DFT results

According to r2SCAN+rVV10, BaHg₂In₆ (space group P4/mmm) has a volume of 27.3 Å³ per atom.
According to hybrid DFT (HSE06), wurtzite beryllium monoxide (space group P6₃mc) has a computed least direct gap of 9.58 eV. In the lab, it shows a band gap of 10.6 eV (wurtzite).
At the r2SCAN+rVV10 level, BaPtSb (space group P-6m2) shows a density of 8.57 g/cm³, a cohesive energy of 4.79 eV/atom and a states at Fermi level of 0.604 per eV per atom.
According to r2SCAN+rVV10, AgHgScI₆ (space group P312) has a hole mass in the heaviest direction of 1.36 mₑ, a holes' distance to the next band at their edge of 0.09 eV, an electrons' least distance to the next band, among the states near their edge of 0.80 eV, a holes' least distance to the next band, among the states near their edge of 0.00 eV, a greatest mass of either carrier in any direction of 1.36 mₑ and a greater of the two carriers' density-of-states masses of 4.26 mₑ.
According to an independent-particle absorption spectrum (r2SCAN+rVV10, shifted to HSE06's gap), LiCaP (space group P4/nmm) has a limiting solar efficiency of a film 100 nm thick of 16.5 %, a birefringence at 589 nm of 0.069, a refractive index at 589 nm of 2.93 and a computed height of the onset of absorption above the band gap of 0.07 eV.
At the optB86b-vdW level, germanium monoarsenide (space group R3m) shows an energy of formation of -0.01 eV per atom.
According to DFT (r2SCAN), GdCo₁₂B₆ (space group R-3m) has a density of 8.30 g/cm³, an energy above competing phases of 13 meV/atom, a cohesive energy of 5.40 eV/atom and a states at Fermi level of 0.57 per eV per atom.
At the r2SCAN, averaged at 300 K level, chalcopyrite ZnSiP2 (space group I-42d) shows a mean hole mass of 0.46 mₑ. Experimentally, ZnSiP2 (I-42d) has a hole mass of 0.4 m_e (300 K, Hall effect).
According to r2SCAN+D4, FeOCl-type hafnium chloronitride has a volume of 19.6 Å³ per atom.
At the r2SCAN+rVV10 level, Zn₂(NH₂)F₃ (space group Cm) shows a lowest optical vibration at Γ of 112 cm⁻¹, a highest vibration at Γ, with the longitudinal shift of 3534 cm⁻¹ and a mean frequency of the polar vibrations of 177 cm⁻¹.
At the hybrid DFT (HSE06) level, SnF3 (space group R-3) shows a computed band gap of 4.44 eV.
At the hybrid DFT (HSE06) level, matlockite-type barium hydride bromide shows a computed least direct gap of 4.19 eV.